C7H12O4 (P-1): theory against experiment

Volume. Calculations give 7.91 Å³/atom with r2SCAN+rVV10. Experiment gives 8.74 Å³/atom (243 K, diffraction).